Simulation summary

Q: What does PBEsol+SOC give for Co2B (I4/mcm) (spins alternating (001) planes)?
A: The density of states within about 0.4 eV of the Fermi level is 1.441 states/eV per atom, the largest spin moment on one atom is 0.353 μB, the largest orbital moment on one atom, in size is 0.019 μB and the energy relative to the ferromagnetic start is 51.10 meV per Co atom.
In the lab, Co2B (tetragonal I4/mcm) shows an ordered moment of 0.76 μB (for Co, magnetization).

Task: estimate the BEEF-vdW result for CoPdB2 (P21/c) (-2% uniaxial strain along [010]).
Answer: density of states within about 0.4 eV of the Fermi level 0.444 states/eV per atom